Calculations on Ag$_{2}$ScInO$_{4}$ in P$\bar{3}$m1, No. 164 with hybrid DFT (HSE06) yield an electronic permittivity of 4.70, a refractive index of 2.17, a birefringence of 0.069, a reflectance below the gap of 0.136 and an electronic polarisability of 15.0 Å³ per formula unit.

Calculations on KLaS$_{2}$ in R$\bar{3}$m, No. 166 with r2SCAN and r2SCAN+rVV10 yield an electronic permittivity of 4.39, an ionic permittivity of 7.20, a refractive index of 2.10, a birefringence of 0.262, a reflectance below the gap of 0.125 and an electronic polarisability of 14.5 Å³ per formula unit.

Calculations on filled skutterudite CeFe4P12 with DFT (r2SCAN) yield an electronic permittivity of 22.6, an ionic permittivity of 15.1, a refractive index of 4.75, a birefringence of 0.000, a reflectance below the gap of 0.425 and an electronic polarisability of 49.0 Å³ per formula unit. When CeFe4P12 (Im-3) is measured, the electronic permittivity is 31 (filled skutterudite, cubic, single crystal, infrared reflectance with Kramers-Kronig analysis).

With hybrid DFT (HSE06), we obtain for Bi$_{4}$GeS$_{7}$ in P$\bar{3}$m1, No. 164 an electronic permittivity of 12.4, a refractive index of 3.52, a birefringence of 0.885, a reflectance below the gap of 0.311 and an electronic polarisability of 56.8 Å³ per formula unit.